PET-MAD-S 1.6 (machine-learned potential) run on Mg3TiRh4 (R-3m) finished: second-order elastic constant C44 = 81.48 GPa, Voigt-Reuss-Hill Poisson ratio ν_VRH = 0.261, v_L (polycrystal) = 5.663 km/s, shear sound speed (polycrystalline) = 3.221 km/s, θ_D from elastic constants = 436.9 K
DD-RSH-CAM run on Al2BP3 (P3m1), +3% [0001] uniaxial strain, lateral dimensions fixed finished: calculated E_g (direct) = 2.017 eV
HSE06 run on LaAlTa2O8 (Imm2) finished: cell volume per atom = 13.1 A^3/atom
r2SCAN run on Bi2Sn3Sb6 (R3m) finished: cell volume per atom = 31.0 A^3/atom
LDA run on SnZrI4Cl2 (P-1) finished: calculated bandgap = 0.98 eV
TM run on Rb2PdF2Cl2 (Pmm2) (remark: doubtful) finished: harmonic average of the effective mass of holes over crystal directions = 2.107 m₀
MACE-MPA-0 (machine-learned potential) run on CuZr3N4 (I4/mmm) finished: bulk modulus B = 179 GPa
vdW-DF3-opt2 run on Cs2PbF6 (P-3m1), at 1.5 GPa finished: calculated bandgap = 3.66 eV
r2SCAN+rVV10 run on CrMoCo8 (P4/m) (remark: doubtful) finished: cell volume per atom = 11.3 A^3/atom
HSE06 run on CsMgAgSe2 (Cmme) finished: calculated bandgap = 3.07 eV
MS-PBEl run on Sr3CaS3O (Amm2) finished: calculated bandgap = 3.21 eV
PBEsol run on Zr2HfC3 (Immm) finished: near-Fermi-level density of states (DOS, window half-width ≈ 0.2 eV) = 0.150 states/eV per atom, ħω_p (directional average) = 3.269 eV, mean ρ_0 × λ over crystal directions = 30.19 10⁻¹⁶ Ω m²
PBEsol run on rubidium hexafluorotantalate (Fm-3m), under uniaxial strain of +1% in the [001] direction finished: strain energy per atom = 0.249 meV atom⁻¹, uniaxial stress (+ tensile, − compressive) = 0.294 GPa
MACE-MPA-0 (machine-learned potential) run on Mo2Ru4IrAl (R-3m) finished: Hill-averaged shear modulus G_H = 112.2 GPa, polycrystalline Young's modulus (Hill) = 301.1 GPa, second-order elastic constant C11 = 532.2 GPa, second-order elastic constant C12 = 289.0 GPa, second-order elastic constant C13 = 177.9 GPa, second-order elastic constant C33 = 521.1 GPa
r2SCAN+rVV10 run on Ge2SeTe (R3m), under uniaxial strain of -1.5% in the [1-100] direction finished: strain energy per atom = 1.134 meV atom⁻¹, uniaxial stress (+ tensile, − compressive) = -0.893 GPa
r2SCAN run on Zr2B (R3m) finished: ΔH_f = -0.49 eV atom⁻¹
PBEsol run on rock-salt sodium bromide finished: cell volume per atom = 26.0 A^3/atom [expt.: volume 26.64 Å³/atom (diffraction)]
r2SCAN+D3(BJ) run on Ti2S3Se (C2/m) finished: D_calc = 3.783 g/cm^3, mean nearest-neighbour (NN) spacing = 2.422 angstrom, unit cell dimension a = 13.06 angstrom, b lattice parameter = 3.435 angstrom, length of lattice vector c = 11.90 angstrom, angle between the a and c axes of the conventional cell = 117.0 °
HSE06 run on Sr2LaCu (P4mm) finished: calculated bandgap = 0.00 eV
PBEsol run on zinc hexafluorotitanate (Fm-3m), -1.5% biaxial strain parallel to (001) finished: cell volume per atom = 14.3 A^3/atom
BEEF-vdW run on nitrogen (P-1) finished: calculated E_g (direct) = 7.098 eV [expt.: N2 (Pa-3): optical gap 8.5 eV (film, 6 K, VUV absorption)]
PBEsol run on ScIn2AlN4 (C2/m) finished: shear sound speed (polycrystalline) = 4.222 km/s, θ_D from elastic constants = 624.3 K
BEEF-vdW run on InGeGaTe3 (Fmm2) finished: cell volume per atom = 30.2 A^3/atom
PET-MAD-S 1.6+D3(BJ) (machine-learned potential) run on δ-TaNO, -3% biaxial strain parallel to (001) finished: lowest zone-center optical phonon frequency (negative if imaginary) = 76.86 cm^-1